P-type conduction in SnGeO3 (P21/c) was studied in HSE06 + SOC, where its Seebeck coefficient at 900 K and a carrier concentration of 1e+18 cm⁻³ equals 704 uV/K, its Seebeck coefficient at 900 K and a carrier concentration of 1e+19 cm⁻³ equals 506 uV/K, its Seebeck coefficient at 900 K and a carrier concentration of 1e+20 cm⁻³ equals 309 uV/K and its Seebeck coefficient at 900 K and a carrier concentration of 1e+21 cm⁻³ equals 122 uV/K.

Pd2ThSi2 (I4/mmm) was studied in r2SCAN meta-GGA, where its intraband plasma frequency Ωp equals 4.9 eV, its rms electron speed at EF equals 0.63 ×10⁶ m/s, its DOS at EF summed over both spin channels equals 0.43 per eV per atom, its electron–phonon coupling constant λ equals 0.40, its transport electron-phonon coupling constant equals 0.41 and its λtr-weighted median phonon energy equals 12 meV.

Ba2ZnO3 (C2/c) was studied in r2SCAN meta-GGA, where its cv at 298 K equals 0.341 J g⁻¹ K⁻¹.

Within r2SCAN+rVV10, beta-lead monoxide (T = 300 K) is found to have a median speed of the phonons responsible for heat conduction along the easiest heat-flow direction of 1.6 km s⁻¹ and a median lifetime of the phonons responsible for heat conduction along the easiest heat-flow direction of 7.7 ps.

Within HSE06 + SOC, p-type conduction in Ti8SrBa7O24 (I4mm) is found to have a Seebeck coefficient at room temperature and a carrier concentration of 1e+18 cm⁻³ of 632 uV/K, a Seebeck coefficient at room temperature and a carrier concentration of 1e+19 cm⁻³ of 435 uV/K, a Seebeck coefficient at room temperature and a carrier concentration of 1e+20 cm⁻³ of 242 uV/K and a Seebeck coefficient at room temperature and a carrier concentration of 1e+21 cm⁻³ of 74 uV/K.

Mobile electrons in SnCaF6 (R-3) was studied in r2SCAN + SOC, where its Seebeck coefficient at 900 K and a carrier concentration of 1e+18 cm⁻³ equals -599 uV/K, its Seebeck coefficient at 900 K and a carrier concentration of 1e+19 cm⁻³ equals -402 uV/K, its Seebeck coefficient at 900 K and a carrier concentration of 1e+20 cm⁻³ equals -212 uV/K and its Seebeck coefficient at 900 K and a carrier concentration of 1e+21 cm⁻³ equals -67 uV/K.

As measured, ScNaCl4 (Pbcn) has a volume of 25.52 Å³/atom (diffraction). ScNaCl4 (Pbcn) was studied in r2SCAN+rVV10, where its volume per atom equals 24.7 Å^3/atom.

MnBiS2Br (C2/m) was studied in r2SCAN meta-GGA, where its vibrational Helmholtz free energy at 50 K equals 27 meV/atom, its vibrational Helmholtz free energy at 100 K equals 21 meV/atom, its vibrational Helmholtz free energy at 200 K equals -3 meV/atom, its vibrational Helmholtz free energy at 298 K equals -37 meV/atom, its vibrational Helmholtz free energy at 600 K equals -187 meV/atom and its vibrational Helmholtz free energy at 1000 K equals -444 meV/atom.

Within HSE06 + SOC, holes in In2S5 (Cc) is found to have a maximum PF/τ at room temperature of 11 ×10¹⁰ W/(m K² s), a maximum PF/τ at 600 K of 19 ×10¹⁰ W/(m K² s) and a maximum PF/τ at 900 K of 23 ×10¹⁰ W/(m K² s).

Al16Ru7Sc6 (Fm-3m) was studied in r2SCAN meta-GGA, where its mean CLTE (100 K) equals 4.7 ppm/°C, its mean CLTE (200 K) equals 7.9 ppm/°C, its mean CLTE (300 K) equals 9.0 ppm/°C, its mean CLTE (400 K) equals 9.5 ppm/°C, its mean CLTE (500 K) equals 9.7 ppm/°C and its mean CLTE (700 K) equals 10.0 ppm/°C.

FeGd3O6 (Cmc21) was studied in r2SCAN+U, where its √⟨u_a²⟩ of Gd at 298 K equals 0.066 Å, its rms displacement of Gd along the b axis at 298 K equals 0.068 Å, its u_rms of Gd along c at 298 K equals 0.065 Å, its √⟨u_a²⟩ of Fe at 298 K equals 0.078 Å, its rms displacement of Fe along the b axis at 298 K equals 0.071 Å and its u_rms of Fe along c at 298 K equals 0.060 Å.

K3Pb2Cl8 (P-1) was studied in r2SCAN+rVV10 (remark: has imaginary modes; may be too low, without LO-TO splitting), where its maximum phonon frequency equals 210 cm^-1.

Zn2MnSe3 (Cc) was studied in r2SCAN and PBEsol+U, where its position of the strongest infrared absorption band equals 199 cm^-1, its intensity of the strongest IR band equals 175 km/mol, its total intensity of the IR-active modes equals 1016 km/mol and its highest polar LO phonon frequency equals 249 cm^-1.

Within r2SCAN meta-GGA, Ba5Bi2O10 (Cc) is found to have an electron Fröhlich parameter αe of 3.08, an e⁻ polaron binding energy of 127 meV, an electron polaron effective mass of 1.3 m_e and an average longitudinal optical (LO) phonon energy of 40 meV.

CoTaGe (F-43m) was studied in r2SCAN meta-GGA (remark: signs depend on the cell's orientation), where its piezoelectric coefficient d14 equals -2.1 pC/N.

Within HSE06 + SOC, electrons in Cu2ZnGeSe4 (I-4) is found to have a Seebeck coefficient at 900 K and a carrier concentration of 1e+18 cm⁻³ of -483 uV/K, a Seebeck coefficient at 900 K and a carrier concentration of 1e+19 cm⁻³ of -303 uV/K and a Seebeck coefficient at 900 K and a carrier concentration of 1e+20 cm⁻³ of -167 uV/K.

Within HSE06 + SOC, holes in half-Heusler TiCoSb (F-43m) is found to have a Seebeck coefficient at room temperature and a carrier concentration of 1e+18 cm⁻³ of 639 uV/K, a Seebeck coefficient at room temperature and a carrier concentration of 1e+19 cm⁻³ of 442 uV/K, a Seebeck coefficient at room temperature and a carrier concentration of 1e+20 cm⁻³ of 250 uV/K and a Seebeck coefficient at room temperature and a carrier concentration of 1e+21 cm⁻³ of 89 uV/K.

Within r2SCAN meta-GGA, Al2Ge2O7 (C2/c) (at 600 K) is found to have a phonon thermal conductivity of 5.7 W m-1 K-1, a lattice thermal conductivity κl in the absence of isotopic disorder of 5.7 W m-1 K-1, a lattice contribution to the thermal conductivity with 100 nm grains of 4.1 W m-1 K-1, a thermal diffusivity of the lattice of 1.8 mm²/s, an isochoric heat capacity per unit volume of 3.19 MJ/(m³ K) and a heat-capacity-weighted anharmonic linewidth (% of frequency) of 2.9.

Within HSE06 hybrid DFT, mobile electrons in PrLi3Sb2 (P-3m1) is found to have a Seebeck coefficient at room temperature and a carrier concentration of 1e+18 cm⁻³ of -79 uV/K, a Seebeck coefficient at room temperature and a carrier concentration of 1e+19 cm⁻³ of -229 uV/K, a Seebeck coefficient at room temperature and a carrier concentration of 1e+20 cm⁻³ of -100 uV/K and a Seebeck coefficient at room temperature and a carrier concentration of 1e+21 cm⁻³ of -35 uV/K.

TaW7 (Im-3m) (at 300 K) was studied in r2SCAN meta-GGA, where its median mean free path Λ of thermal energy carriers equals 150 nm, its v_median of heat-carrying phonons equals 2.4 km s⁻¹ and its median relaxation time τ of the heat carriers equals 61 ps.

PdNiAg2O4 (P2/m) was studied in r2SCAN+U, where its √⟨u_a²⟩ of Pd at 298 K equals 0.061 Å, its rms displacement of Pd along the b axis at 298 K equals 0.058 Å, its u_rms of Pd along c at 298 K equals 0.083 Å, its √⟨u_a²⟩ of O at 298 K equals 0.079 Å, its rms displacement of O along the b axis at 298 K equals 0.078 Å and its u_rms of O along c at 298 K equals 0.093 Å.

SrGaSn (P63/mmc) was studied in PBEsol + SOC, where its electron–phonon coupling constant λ equals 0.19, its relative contribution of the three lowest phonon branches to λ equals 26 %, its Tc equals 0.00 K, its superconducting critical temperature Tc (anisotropic calculation) equals 0.00 K, its electronic specific heat coefficient γ including electron-phonon enhancement equals 1.5 mJ/(K² mol of formula units) and its DOS at EF summed over both spin channels equals 0.18 per eV per atom.

Within HSE06 + SOC, electrons in Mg2SnSiN4 (I-42m) is found to have a Seebeck coefficient at 900 K and a carrier concentration of 1e+18 cm⁻³ of -468 uV/K, a Seebeck coefficient at 900 K and a carrier concentration of 1e+19 cm⁻³ of -274 uV/K and a Seebeck coefficient at 900 K and a carrier concentration of 1e+20 cm⁻³ of -109 uV/K.

Within r2SCAN+rVV10, Au2SrSe2 (I41/amd) is found to have a shortest Au–Se bond length of 2.43 Å and a shortest Sr–Se bond length of 3.12 Å.